Relaxed structures from a DFT study of interstitial W in C (Fd-3m)

They can include metastable forms and reference structures, such as a clean host or a free molecule. Learned potentials proposed many of the starting structures, and made any amorphous part.

A periodic cell (C128W, charge -4), relaxed in HSE06 with forces of up to 0.23 eV/Å left:
129
Lattice="7.1195 -7.1195 0 7.1195 0 7.1195 0 -7.1195 7.1195" pbc="T T T"
C 6.683 -5.815 1.347
C 1.344 -0.472 1.342
C 4.951 -4.015 1.386
C 3.151 -2.231 1.366
C 7.556 -8.486 2.221
C 5.781 -6.709 2.235
C 4.063 -4.945 2.289
C 2.293 -3.114 2.319
C 6.676 -7.625 3.098
C 8.47 -5.855 3.086
C 4.91 -5.812 3.145
C 6.667 -4.038 3.115
C 1.353 -2.254 3.124
C 4.919 -2.247 3.141
C 3.13 -0.473 3.124
C 3.165 -4.01 3.181
C 7.571 -10.259 4.01
C 5.773 -8.491 4.015
C 9.344 -8.5 3.996
C 7.541 -6.759 3.96
C 4.002 -6.701 4.019
C 2.237 -4.914 4.029
C 5.759 -4.934 4.004
C 4.027 -3.142 4.039
C 8.353 -4.277 4.693
C 6.574 -5.89 4.817
C 6.674 -9.381 4.902
C 4.892 -7.593 4.912
C 8.465 -7.637 4.866
C 3.116 -5.804 4.915
C 10.249 -5.825 4.911
C 1.34 -4.029 4.907
C 4.883 -4.025 4.908
C 6.684 -2.266 4.931
C 3.118 -2.249 4.906
C 4.905 -0.47 4.911
C 7.605 -5.222 5.454
C 7.566 -12.034 5.797
C 5.785 -10.26 5.801
C 9.343 -10.259 5.796
C 4.035 -8.463 5.792
C 7.561 -8.495 5.783
C 11.107 -8.468 5.802
C 9.351 -6.766 5.752
C 2.226 -6.685 5.798
C 5.752 -6.718 5.783
C 4 -4.918 5.801
C 5.704 -3.123 5.786
C 8.312 -6.029 6.43
C 6.681 -11.15 6.69
C 4.913 -9.36 6.696
C 8.454 -9.373 6.684
C 3.144 -7.56 6.702
C 6.653 -7.613 6.68
C 10.232 -7.594 6.679
C 1.338 -5.805 6.688
C 4.883 -5.814 6.691
C 12.032 -5.825 6.693
C 3.109 -4.027 6.691
W 8.474 -4.005 6.72
C 4.849 -2.225 6.68
C 6.65 -0.438 6.696
C 6.397 -3.884 6.826
C 10.466 -4.147 6.943
C 7.544 -6.715 7.514
C 7.563 -13.816 7.578
C 5.8 -12.039 7.588
C 9.341 -12.039 7.578
C 7.568 -10.26 7.578
C 11.1 -10.254 7.583
C 4.088 -10.233 7.624
C 5.787 -8.483 7.572
C 9.339 -8.478 7.571
C 2.258 -8.425 7.591
C 12.861 -8.428 7.597
C 4.015 -6.685 7.574
C 11.134 -6.721 7.593
C 5.725 -4.927 7.592
C 7.088 -3.034 7.6
C 9.694 -4.866 7.911
C 8.456 -7.577 8.446
C 6.704 -5.786 8.435
C 8.455 -11.154 8.468
C 6.685 -9.366 8.471
C 10.221 -9.37 8.47
C 4.914 -7.577 8.468
C 11.991 -7.583 8.464
C 3.117 -5.811 8.467
C 4.858 -4.037 8.494
C 6.583 -2.167 8.514
C 10.331 -5.905 8.558
C 8.743 -4.138 8.701
C 9.344 -13.839 9.336
C 5.809 -6.685 9.349
C 7.566 -12.052 9.351
C 11.112 -12.033 9.368
C 5.811 -10.263 9.375
C 9.341 -10.264 9.36
C 12.87 -10.238 9.39
C 4.031 -8.467 9.366
C 7.574 -8.475 9.351
C 11.109 -8.479 9.364
C 9.357 -6.717 9.366
C 7.628 -4.915 9.362
C 10.236 -11.161 10.248
C 8.462 -9.377 10.249
C 6.689 -7.583 10.246
C 10.222 -7.581 10.237
C 4.906 -5.805 10.245
C 6.69 -4.017 10.232
C 11.985 -9.381 10.272
C 8.461 -5.817 10.258
C 11.141 -13.82 11.139
C 9.375 -12.092 11.079
C 12.907 -12.026 11.137
C 7.562 -10.307 11.124
C 5.804 -8.485 11.146
C 9.358 -8.445 11.106
C 7.574 -6.682 11.133
C 11.108 -10.256 11.151
C 12.004 -11.147 12.048
C 10.273 -9.295 11.971
C 8.441 -7.547 12.01
C 6.675 -5.801 12.025
C 9.238 -9.791 12.728
C 12.904 -13.811 12.926
C 7.534 -8.399 12.918
C 11.139 -12.052 12.975
C 8.585 -9.072 13.666

A periodic cell (C128W, charge -3, net moment 1 μB), relaxed in HSE06 with forces of up to 0.36 eV/Å left:
129
Lattice="7.1195 -7.1195 0 7.1195 0 7.1195 0 -7.1195 7.1195" pbc="T T T"
C 6.682 -5.813 1.347
C 1.344 -0.466 1.345
C 4.945 -4.015 1.385
C 3.144 -2.228 1.365
C 7.563 -8.485 2.228
C 5.783 -6.707 2.235
C 4.057 -4.94 2.288
C 2.284 -3.108 2.312
C 6.676 -7.622 3.102
C 8.471 -5.857 3.083
C 4.908 -5.813 3.143
C 6.666 -4.037 3.114
C 1.349 -2.25 3.129
C 4.917 -2.248 3.139
C 3.128 -0.473 3.124
C 3.162 -4.014 3.176
C 7.569 -10.259 4.015
C 5.776 -8.489 4.017
C 9.345 -8.498 4
C 7.544 -6.759 3.961
C 4.001 -6.7 4.018
C 2.236 -4.915 4.029
C 5.759 -4.932 4.004
C 4.025 -3.141 4.04
C 8.352 -4.291 4.68
C 6.568 -5.891 4.824
C 6.673 -9.38 4.904
C 4.893 -7.59 4.912
C 8.465 -7.638 4.866
C 3.117 -5.803 4.914
C 10.251 -5.828 4.908
C 1.339 -4.029 4.909
C 4.887 -4.027 4.909
C 3.119 -2.25 4.908
C 6.688 -2.263 4.928
C 4.906 -0.471 4.91
C 7.607 -5.233 5.462
C 9.361 -6.767 5.75
C 7.565 -12.034 5.799
C 5.784 -10.259 5.803
C 9.343 -10.259 5.798
C 4.035 -8.458 5.79
C 7.561 -8.496 5.784
C 11.111 -8.47 5.801
C 2.226 -6.682 5.798
C 5.751 -6.718 5.784
C 4 -4.917 5.801
C 5.717 -3.12 5.79
C 8.329 -6.022 6.432
C 6.679 -11.149 6.691
C 4.91 -9.359 6.694
C 8.454 -9.373 6.684
C 3.144 -7.556 6.7
C 6.655 -7.612 6.678
C 10.236 -7.597 6.68
C 1.337 -5.803 6.688
C 4.884 -5.813 6.691
C 12.032 -5.826 6.693
C 3.111 -4.027 6.691
W 8.476 -3.999 6.677
C 4.856 -2.223 6.681
C 6.652 -0.435 6.69
C 6.408 -3.899 6.819
C 10.464 -4.154 6.943
C 7.548 -6.717 7.514
C 7.563 -13.812 7.577
C 5.798 -12.039 7.587
C 9.342 -12.038 7.579
C 7.567 -10.261 7.578
C 11.105 -10.253 7.584
C 4.081 -10.232 7.622
C 5.788 -8.482 7.572
C 9.341 -8.48 7.572
C 2.253 -8.418 7.595
C 12.863 -8.434 7.59
C 4.015 -6.685 7.575
C 11.134 -6.722 7.59
C 5.723 -4.927 7.596
C 7.122 -3.06 7.617
C 9.67 -4.862 7.911
C 8.458 -7.581 8.447
C 6.703 -5.789 8.438
C 8.456 -11.153 8.468
C 6.684 -9.367 8.47
C 10.224 -9.37 8.471
C 4.913 -7.578 8.467
C 11.999 -7.585 8.466
C 3.118 -5.81 8.467
C 4.859 -4.037 8.495
C 6.59 -2.177 8.521
C 10.317 -5.902 8.556
C 8.709 -4.124 8.691
C 9.344 -13.837 9.337
C 7.566 -12.052 9.35
C 5.809 -6.687 9.349
C 11.113 -12.035 9.368
C 5.808 -10.263 9.372
C 9.342 -10.264 9.36
C 12.867 -10.244 9.393
C 4.029 -8.467 9.365
C 7.573 -8.478 9.351
C 11.112 -8.48 9.363
C 9.354 -6.718 9.367
C 7.62 -4.919 9.372
C 10.236 -11.161 10.248
C 6.689 -7.584 10.246
C 10.223 -7.579 10.236
C 4.907 -5.806 10.246
C 6.686 -4.021 10.243
C 8.463 -9.379 10.25
C 11.99 -9.381 10.271
C 8.459 -5.817 10.261
C 11.142 -13.823 11.138
C 9.377 -12.099 11.072
C 12.903 -12.028 11.142
C 7.562 -10.313 11.121
C 5.804 -8.485 11.144
C 9.358 -8.442 11.104
C 7.572 -6.68 11.133
C 11.107 -10.256 11.152
C 10.277 -9.285 11.969
C 8.44 -7.544 12.007
C 6.674 -5.799 12.027
C 12.001 -11.147 12.051
C 9.25 -9.774 12.741
C 12.902 -13.81 12.925
C 7.535 -8.392 12.912
C 11.139 -12.056 12.976
C 8.576 -9.068 13.673

A periodic cell (C128W, charge +3, net moment 1 μB), relaxed in HSE06 with forces of up to 0.39 eV/Å left:
129
Lattice="7.1195 -7.1195 0 7.1195 0 7.1195 0 -7.1195 7.1195" pbc="T T T"
C 3.121 -2.24 1.315
C 6.733 -5.777 1.41
C 4.902 -3.993 1.356
C 1.371 -0.461 1.359
C 7.569 -8.464 2.236
C 4.008 -4.897 2.229
C 2.231 -3.124 2.215
C 5.795 -6.685 2.258
C 3.052 -0.491 3.038
C 6.68 -7.571 3.127
C 4.898 -5.785 3.122
C 8.438 -5.783 3.1
C 3.123 -4.01 3.107
C 6.67 -3.995 3.119
C 1.336 -2.234 3.108
C 4.891 -2.249 3.082
C 7.576 -10.224 4.002
C 5.781 -8.451 4.003
C 9.321 -8.471 3.995
C 4.004 -6.672 4.004
C 7.557 -6.673 4.004
C 2.24 -4.89 3.996
C 5.782 -4.891 4.005
C 4 -3.125 3.994
C 4.728 -0.662 4.738
C 10.082 -5.742 4.836
C 6.676 -9.337 4.887
C 4.894 -7.56 4.89
C 8.441 -7.568 4.886
C 3.123 -5.782 4.89
C 6.669 -5.782 4.89
C 1.373 -3.977 4.887
C 4.893 -4.005 4.889
C 8.425 -3.984 4.88
C 3.085 -2.255 4.886
C 6.663 -2.219 4.897
C 7.64 -11.963 5.79
C 5.774 -10.21 5.774
C 9.342 -10.23 5.778
C 7.558 -8.451 5.778
C 11.073 -8.503 5.768
C 4 -8.447 5.774
C 2.239 -6.674 5.783
C 5.781 -6.671 5.776
C 9.31 -6.666 5.78
C 4.004 -4.891 5.777
C 7.552 -4.889 5.774
C 5.779 -3.116 5.779
C 13.07 -6.843 6.479
C 6.673 -11.121 6.673
C 4.89 -9.337 6.665
C 8.45 -9.338 6.665
C 3.122 -7.566 6.666
C 6.67 -7.561 6.663
C 10.231 -7.558 6.665
C 1.372 -5.791 6.687
C 4.894 -5.781 6.661
C 8.441 -5.779 6.667
C 3.115 -4 6.663
C 6.672 -4.004 6.664
C 10.206 -3.977 6.681
C 4.895 -2.237 6.669
C 8.469 -2.24 6.669
C 6.854 -0.602 6.843
C 12.231 -5.967 7.109
C 11.112 -10.227 7.549
C 5.78 -8.451 7.549
C 4.002 -6.672 7.546
C 5.781 -4.89 7.545
C 7.65 -13.795 7.647
C 9.345 -12.002 7.556
C 4.015 -10.239 7.553
C 7.558 -10.22 7.557
C 2.238 -8.464 7.557
C 12.894 -8.529 7.638
C 9.333 -8.446 7.555
C 7.559 -6.671 7.55
C 9.343 -4.905 7.554
C 7.569 -3.129 7.558
C 5.848 -11.978 7.685
C 11.097 -6.725 7.663
C 8.447 -11.115 8.445
C 6.667 -9.336 8.445
C 10.226 -9.335 8.443
C 4.889 -7.568 8.426
C 8.448 -7.555 8.445
C 3.101 -5.783 8.424
C 6.679 -5.779 8.426
C 4.889 -3.992 8.423
C 8.466 -4.011 8.44
C 12.008 -7.613 8.521
C 10.229 -5.786 8.469
C 6.69 -2.258 8.477
C 9.331 -13.792 9.325
C 11.082 -11.988 9.28
C 5.782 -10.231 9.339
C 9.321 -10.213 9.321
C 12.892 -10.225 9.326
C 4.001 -8.474 9.308
C 7.552 -8.442 9.333
C 5.784 -6.67 9.296
C 9.343 -6.673 9.339
C 7.579 -4.9 9.317
C 7.578 -11.999 9.369
C 11.108 -8.463 9.36
C 4.868 -5.754 10.083
C 10.203 -11.1 10.195
C 8.438 -9.328 10.226
C 12.009 -9.326 10.218
C 10.228 -7.558 10.237
C 6.66 -7.55 10.224
C 8.484 -5.778 10.208
C 6.721 -3.969 10.185
C 12.848 -11.842 10.928
C 10.988 -13.858 10.974
C 9.278 -11.982 11.067
C 7.545 -10.216 11.119
C 11.072 -10.162 11.063
C 5.768 -8.488 11.081
C 9.329 -8.439 11.117
C 7.613 -6.673 11.095
C 11.96 -10.972 11.934
C 10.211 -9.314 12
C 8.469 -7.565 12.023
C 6.961 -5.728 11.992
W 12.227 -13.083 12.273
C 10.901 -11.814 12.745
C 9.321 -10.214 12.887
C 7.593 -8.483 12.909

A periodic cell (C128W, charge -2), relaxed in HSE06 with forces of up to 0.45 eV/Å left:
129
Lattice="7.1195 -7.1195 0 7.1195 0 7.1195 0 -7.1195 7.1195" pbc="T T T"
C 6.68 -5.811 1.347
C 4.939 -4.016 1.383
C 3.139 -2.226 1.362
C 1.34 -0.456 1.355
C 7.561 -8.475 2.235
C 5.781 -6.705 2.236
C 4.048 -4.939 2.283
C 2.266 -3.103 2.298
C 6.673 -7.614 3.107
C 8.471 -5.854 3.084
C 4.902 -5.812 3.139
C 6.663 -4.037 3.112
C 1.341 -2.244 3.129
C 4.913 -2.249 3.136
C 3.127 -0.472 3.125
C 3.152 -4.018 3.166
C 7.566 -10.258 4.016
C 5.776 -8.488 4.017
C 9.345 -8.496 4.002
C 7.545 -6.755 3.966
C 3.999 -6.7 4.018
C 2.233 -4.916 4.027
C 5.758 -4.931 4.004
C 4.018 -3.14 4.034
C 8.363 -4.278 4.674
C 6.569 -5.889 4.83
C 6.672 -9.38 4.904
C 4.893 -7.587 4.91
C 8.464 -7.637 4.867
C 3.116 -5.803 4.913
C 10.254 -5.831 4.904
C 1.337 -4.029 4.908
C 4.884 -4.027 4.907
C 3.117 -2.252 4.906
C 6.686 -2.265 4.925
C 4.907 -0.474 4.909
C 7.615 -5.235 5.47
C 9.371 -6.77 5.749
C 7.564 -12.034 5.798
C 5.782 -10.259 5.802
C 9.343 -10.26 5.796
C 7.561 -8.497 5.784
C 11.113 -8.474 5.798
C 4.03 -8.449 5.788
C 2.226 -6.68 5.798
C 5.753 -6.718 5.785
C 4.001 -4.917 5.8
C 5.717 -3.118 5.792
C 8.359 -6.011 6.449
W 8.478 -3.993 6.65
C 6.676 -11.15 6.69
C 4.907 -9.358 6.69
C 8.453 -9.375 6.683
C 6.657 -7.611 6.676
C 10.239 -7.604 6.679
C 3.144 -7.55 6.699
C 1.336 -5.801 6.688
C 4.886 -5.811 6.69
C 12.034 -5.832 6.694
C 3.111 -4.028 6.689
C 4.859 -2.223 6.681
C 6.656 -0.436 6.689
C 6.416 -3.891 6.826
C 10.467 -4.168 6.947
C 7.553 -6.72 7.518
C 7.562 -13.809 7.579
C 5.795 -12.041 7.587
C 9.343 -12.037 7.578
C 7.565 -10.261 7.577
C 11.108 -10.255 7.583
C 4.074 -10.23 7.619
C 5.787 -8.48 7.571
C 9.342 -8.485 7.571
C 2.251 -8.407 7.608
C 12.865 -8.436 7.587
C 4.016 -6.681 7.575
C 11.133 -6.728 7.587
C 5.73 -4.926 7.597
C 7.156 -3.047 7.62
C 9.66 -4.854 7.915
C 8.458 -7.59 8.448
C 6.702 -5.793 8.44
C 8.454 -11.153 8.467
C 6.68 -9.369 8.468
C 10.225 -9.373 8.469
C 4.911 -7.578 8.466
C 12 -7.587 8.467
C 10.3 -5.913 8.548
C 3.119 -5.808 8.467
C 4.863 -4.037 8.495
C 6.6 -2.172 8.523
C 8.68 -4.128 8.68
C 9.346 -13.832 9.341
C 7.566 -12.051 9.349
C 5.807 -6.69 9.348
C 11.117 -12.035 9.365
C 5.803 -10.264 9.369
C 9.342 -10.266 9.359
C 12.869 -10.246 9.391
C 4.025 -8.468 9.364
C 7.568 -8.482 9.35
C 11.113 -8.484 9.363
C 9.349 -6.727 9.368
C 7.611 -4.929 9.378
C 10.239 -11.162 10.243
C 8.459 -9.38 10.247
C 6.687 -7.587 10.244
C 10.222 -7.586 10.239
C 4.907 -5.807 10.244
C 6.683 -4.023 10.247
C 11.994 -9.381 10.268
C 8.458 -5.823 10.262
C 11.144 -13.824 11.136
C 9.383 -12.098 11.067
C 12.901 -12.031 11.143
C 7.556 -10.315 11.112
C 11.107 -10.259 11.148
C 5.801 -8.486 11.142
C 9.348 -8.444 11.103
C 7.569 -6.683 11.132
C 10.271 -9.282 11.958
C 8.441 -7.544 12.006
C 6.673 -5.801 12.027
C 12 -11.148 12.051
C 9.322 -9.784 12.821
C 12.905 -13.814 12.923
C 7.538 -8.389 12.907
C 11.143 -12.065 12.974
C 8.579 -9.06 13.698

A periodic cell (C128W, charge +2), relaxed in DD-RSH-CAM with forces of up to 0.46 eV/Å left:
129
Lattice="7.1195 -7.1195 0 7.1195 0 7.1195 0 -7.1195 7.1195" pbc="T T T"
C 6.7 -5.757 1.329
C 4.912 -3.993 1.313
C 3.133 -2.214 1.309
C 1.37 -0.423 1.319
C 7.613 -8.42 2.239
C 4.016 -4.869 2.219
C 2.236 -3.1 2.197
C 5.811 -6.619 2.268
C 6.704 -7.545 3.125
C 4.913 -5.768 3.11
C 8.482 -5.783 3.105
C 3.127 -4.014 3.067
C 6.702 -4.003 3.084
C 1.355 -2.212 3.097
C 4.924 -2.232 3.057
C 3.139 -0.444 3.091
C 4.018 -3.168 3.904
C 7.572 -10.217 3.985
C 9.363 -8.459 3.97
C 5.802 -8.439 4.001
C 4.019 -6.661 3.997
C 7.602 -6.677 4.004
C 2.233 -4.881 3.985
C 5.812 -4.925 3.958
C 3.121 -2.309 4.745
C 4.923 -4.057 4.801
C 6.753 -2.23 4.8
C 4.985 -0.445 4.776
C 6.69 -9.333 4.883
C 4.911 -7.554 4.883
C 8.493 -7.572 4.9
C 3.125 -5.776 4.876
C 6.708 -5.797 4.874
C 10.267 -5.792 4.9
C 1.336 -3.994 4.871
C 8.496 -4.007 4.873
C 4.21 -1.591 5.375
C 5.983 -3.294 5.502
C 9.346 -10.23 5.75
C 7.571 -12.001 5.766
C 5.798 -10.222 5.77
C 4.021 -8.443 5.769
C 7.579 -8.444 5.775
C 2.238 -6.662 5.769
C 5.802 -6.671 5.766
C 9.348 -6.65 5.802
C 4.018 -4.896 5.763
C 7.622 -4.924 5.756
C 10.99 -8.283 6.55
C 4.905 -5.785 6.648
C 6.755 -4.055 6.598
C 8.485 -2.206 6.648
C 6.689 -11.111 6.657
C 4.911 -9.333 6.657
C 8.461 -9.323 6.663
C 3.132 -7.553 6.654
C 6.687 -7.554 6.66
C 1.349 -5.77 6.656
C 8.469 -5.77 6.664
C 12.019 -5.761 6.672
C 3.05 -4.049 6.654
C 10.252 -3.989 6.661
C 6.75 -0.356 6.663
C 10.103 -7.376 6.887
W 5.187 -2.467 6.937
C 7.618 -13.74 7.548
C 5.803 -11.997 7.55
C 9.318 -12.036 7.546
C 4.022 -10.221 7.544
C 7.575 -10.226 7.548
C 2.248 -8.439 7.545
C 5.798 -8.444 7.544
C 4.017 -6.668 7.544
C 5.789 -4.903 7.525
C 7.601 -3.089 7.526
C 7.563 -6.656 7.554
C 9.353 -4.865 7.556
C 10.823 -10.357 7.687
C 9.26 -8.435 7.651
C 13.088 -8.13 7.726
C 11.124 -6.553 7.663
C 8.455 -11.12 8.447
C 6.691 -9.334 8.432
C 4.911 -7.555 8.429
C 3.122 -5.786 8.435
C 6.682 -5.766 8.436
C 8.463 -3.983 8.435
C 10.149 -9.342 8.525
C 8.419 -7.537 8.485
C 12.038 -7.455 8.528
C 10.237 -5.714 8.492
C 4.877 -4.027 8.467
C 6.742 -2.166 8.482
C 9.369 -13.788 9.332
C 7.584 -12.006 9.332
C 11.113 -12.023 9.347
C 5.809 -10.232 9.307
C 12.904 -10.203 9.349
C 4.025 -8.449 9.313
C 7.565 -8.442 9.337
C 5.795 -6.661 9.318
C 7.568 -4.873 9.325
C 9.314 -10.23 9.383
C 11.131 -8.436 9.355
C 9.342 -6.646 9.354
C 10.242 -11.12 10.24
C 8.466 -9.335 10.229
C 12.023 -9.324 10.236
C 6.703 -7.551 10.194
C 10.242 -7.544 10.235
C 4.911 -5.777 10.217
C 8.458 -5.764 10.228
C 6.686 -3.989 10.218
C 5.851 -8.454 11.038
C 11.147 -13.796 11.1
C 9.374 -12.023 11.12
C 12.91 -11.999 11.107
C 7.621 -10.233 11.077
C 11.136 -10.225 11.119
C 9.357 -8.442 11.116
C 7.572 -6.66 11.107
C 12.029 -11.112 12.003
C 10.252 -9.331 12.002
C 8.472 -7.547 11.997
C 6.683 -5.767 11.994
C 12.916 -13.781 12.886
C 11.14 -12.002 12.896
C 9.369 -10.225 12.885
C 7.592 -8.443 12.884

A periodic cell (C128W, charge +1, net moment 1 μB), relaxed in DD-RSH-CAM with forces of up to 0.32 eV/Å left:
129
Lattice="7.1195 -7.1195 0 7.1195 0 7.1195 0 -7.1195 7.1195" pbc="T T T"
C 6.699 -5.763 1.328
C 4.913 -3.998 1.31
C 3.133 -2.215 1.308
C 1.367 -0.428 1.321
C 7.615 -8.432 2.246
C 4.016 -4.872 2.217
C 2.236 -3.102 2.197
C 5.808 -6.626 2.265
C 4.928 -2.232 3.048
C 6.706 -7.548 3.128
C 4.914 -5.771 3.109
C 8.482 -5.784 3.106
C 3.129 -4.015 3.065
C 6.704 -4.005 3.082
C 1.356 -2.211 3.099
C 3.138 -0.442 3.084
C 4.019 -3.166 3.897
C 7.577 -10.218 3.991
C 9.361 -8.46 3.962
C 5.803 -8.441 4.004
C 4.019 -6.661 3.999
C 7.601 -6.676 4.006
C 2.236 -4.88 3.988
C 5.81 -4.925 3.957
C 3.129 -2.297 4.725
C 4.984 -0.441 4.734
C 4.925 -4.053 4.799
C 6.753 -2.232 4.795
C 6.693 -9.333 4.887
C 4.912 -7.554 4.885
C 8.493 -7.57 4.9
C 3.127 -5.774 4.88
C 6.705 -5.793 4.877
C 10.267 -5.795 4.899
C 1.346 -3.99 4.878
C 8.492 -4.006 4.875
C 4.197 -1.53 5.313
C 5.975 -3.28 5.499
C 7.576 -12.002 5.768
C 5.801 -10.225 5.772
C 9.366 -10.22 5.756
C 4.021 -8.444 5.771
C 7.582 -8.444 5.777
C 2.239 -6.662 5.77
C 5.802 -6.669 5.769
C 9.342 -6.646 5.808
C 4.021 -4.892 5.766
C 7.609 -4.913 5.765
C 10.974 -8.264 6.502
C 6.736 -4.037 6.606
C 6.692 -11.114 6.658
C 4.913 -9.334 6.657
C 8.471 -9.318 6.667
C 3.132 -7.554 6.656
C 6.689 -7.553 6.661
C 1.351 -5.772 6.66
C 4.906 -5.781 6.652
C 8.462 -5.763 6.665
C 12.015 -5.773 6.67
C 3.069 -4.039 6.669
C 10.25 -3.992 6.661
C 8.479 -2.208 6.652
C 6.739 -0.371 6.67
C 10.084 -7.376 6.896
W 5.115 -2.403 6.867
C 7.614 -13.748 7.547
C 5.802 -12.005 7.547
C 9.326 -12.034 7.547
C 4.022 -10.224 7.544
C 7.582 -10.226 7.547
C 2.245 -8.441 7.545
C 5.801 -8.445 7.544
C 4.018 -6.668 7.545
C 5.781 -4.892 7.534
C 7.589 -3.085 7.533
C 7.561 -6.654 7.558
C 9.349 -4.865 7.559
C 10.873 -10.392 7.737
C 9.265 -8.423 7.654
C 11.114 -6.564 7.659
C 13.101 -8.169 7.753
C 8.461 -11.12 8.447
C 6.695 -9.335 8.429
C 4.912 -7.555 8.428
C 3.126 -5.787 8.441
C 6.679 -5.762 8.436
C 8.459 -3.981 8.435
C 10.166 -9.344 8.525
C 8.418 -7.54 8.49
C 12.037 -7.47 8.528
C 10.237 -5.717 8.493
C 4.862 -4.039 8.49
C 6.739 -2.166 8.494
C 9.367 -13.79 9.329
C 7.585 -12.008 9.33
C 5.811 -10.235 9.302
C 4.025 -8.45 9.308
C 7.569 -8.441 9.336
C 5.797 -6.661 9.318
C 7.567 -4.872 9.328
C 11.127 -12.036 9.362
C 9.322 -10.229 9.382
C 12.902 -10.207 9.351
C 11.132 -8.438 9.361
C 9.342 -6.646 9.358
C 10.245 -11.126 10.245
C 8.47 -9.337 10.228
C 12.024 -9.327 10.24
C 6.71 -7.552 10.187
C 10.242 -7.545 10.238
C 4.907 -5.78 10.22
C 8.459 -5.763 10.231
C 6.685 -3.988 10.222
C 5.858 -8.447 11.02
C 11.153 -13.79 11.085
C 9.372 -12.024 11.123
C 12.912 -12.002 11.111
C 7.622 -10.231 11.074
C 11.137 -10.227 11.123
C 9.357 -8.443 11.118
C 7.574 -6.661 11.108
C 12.03 -11.115 12.006
C 10.252 -9.333 12.005
C 8.471 -7.549 11.999
C 6.684 -5.771 11.999
C 12.911 -13.794 12.88
C 11.139 -12.006 12.897
C 9.366 -10.226 12.888
C 7.589 -8.447 12.885

A periodic cell (C128W), relaxed in DD-RSH-CAM with forces of up to 0.39 eV/Å left:
129
Lattice="7.1195 -7.1195 0 7.1195 0 7.1195 0 -7.1195 7.1195" pbc="T T T"
C 6.698 -5.769 1.327
C 4.915 -4.002 1.308
C 3.133 -2.217 1.307
C 1.364 -0.431 1.322
C 4.016 -4.875 2.217
C 2.236 -3.103 2.197
C 7.617 -8.442 2.252
C 5.805 -6.634 2.262
C 4.931 -2.234 3.04
C 6.707 -7.551 3.129
C 4.916 -5.773 3.108
C 8.481 -5.784 3.106
C 3.132 -4.016 3.063
C 6.704 -4.005 3.081
C 1.358 -2.209 3.101
C 3.136 -0.439 3.077
C 4.02 -3.165 3.889
C 7.582 -10.219 3.995
C 9.36 -8.461 3.953
C 5.805 -8.443 4.007
C 4.02 -6.662 4
C 7.599 -6.675 4.008
C 2.239 -4.879 3.99
C 5.807 -4.923 3.958
C 3.135 -2.286 4.702
C 4.979 -0.438 4.7
C 4.925 -4.048 4.799
C 6.747 -2.231 4.795
C 6.696 -9.334 4.89
C 4.913 -7.554 4.888
C 8.495 -7.569 4.9
C 3.13 -5.773 4.882
C 6.703 -5.789 4.88
C 10.266 -5.797 4.899
C 1.354 -3.987 4.884
C 8.486 -4.005 4.879
C 4.176 -1.482 5.264
C 5.96 -3.265 5.511
C 7.58 -12.004 5.77
C 5.803 -10.227 5.774
C 9.383 -10.209 5.758
C 4.021 -8.445 5.773
C 7.587 -8.444 5.778
C 2.239 -6.663 5.771
C 5.803 -6.667 5.772
C 9.337 -6.642 5.814
C 4.024 -4.889 5.767
C 7.598 -4.903 5.774
C 10.953 -8.253 6.467
C 6.72 -4.022 6.617
C 6.695 -11.117 6.659
C 4.914 -9.336 6.658
C 8.481 -9.313 6.669
C 3.132 -7.554 6.657
C 6.692 -7.552 6.662
C 1.352 -5.774 6.663
C 4.908 -5.778 6.655
C 8.456 -5.758 6.667
C 12.011 -5.783 6.668
C 3.086 -4.034 6.677
C 10.249 -3.994 6.662
C 8.475 -2.211 6.654
C 6.731 -0.387 6.673
W 5.046 -2.336 6.821
C 10.072 -7.372 6.907
C 7.609 -13.755 7.543
C 5.802 -12.012 7.545
C 9.333 -12.032 7.545
C 4.022 -10.227 7.543
C 7.588 -10.226 7.545
C 2.243 -8.443 7.545
C 5.803 -8.446 7.543
C 4.019 -6.667 7.545
C 5.778 -4.886 7.543
C 7.581 -3.083 7.542
C 7.561 -6.653 7.562
C 9.348 -4.865 7.562
C 9.268 -8.412 7.656
C 11.105 -6.571 7.658
C 10.91 -10.414 7.76
C 13.113 -8.207 7.765
C 8.466 -11.12 8.447
C 6.699 -9.336 8.427
C 4.914 -7.555 8.426
C 3.129 -5.787 8.443
C 6.678 -5.761 8.436
C 8.458 -3.98 8.436
C 10.179 -9.347 8.522
C 8.418 -7.543 8.494
C 12.038 -7.483 8.523
C 10.239 -5.719 8.495
C 4.86 -4.048 8.507
C 6.743 -2.169 8.505
C 9.366 -13.79 9.325
C 7.585 -12.009 9.328
C 5.813 -10.237 9.297
C 4.026 -8.45 9.304
C 7.571 -8.44 9.336
C 5.799 -6.66 9.317
C 7.568 -4.873 9.331
C 11.137 -12.041 9.371
C 9.329 -10.228 9.38
C 12.905 -10.213 9.356
C 11.134 -8.441 9.364
C 9.342 -6.647 9.361
C 10.247 -11.129 10.248
C 8.472 -9.339 10.227
C 12.027 -9.33 10.244
C 6.714 -7.554 10.182
C 10.244 -7.547 10.24
C 4.905 -5.779 10.22
C 8.461 -5.763 10.235
C 6.687 -3.989 10.228
C 5.86 -8.443 11.007
C 11.157 -13.783 11.071
C 9.37 -12.023 11.126
C 12.914 -12.006 11.114
C 7.619 -10.228 11.075
C 11.138 -10.229 11.126
C 9.358 -8.445 11.12
C 7.575 -6.663 11.109
C 12.031 -11.118 12.009
C 10.252 -9.335 12.007
C 8.47 -7.552 12.001
C 6.684 -5.776 12.003
C 12.903 -13.808 12.875
C 11.139 -12.011 12.898
C 9.363 -10.227 12.891
C 7.585 -8.45 12.885
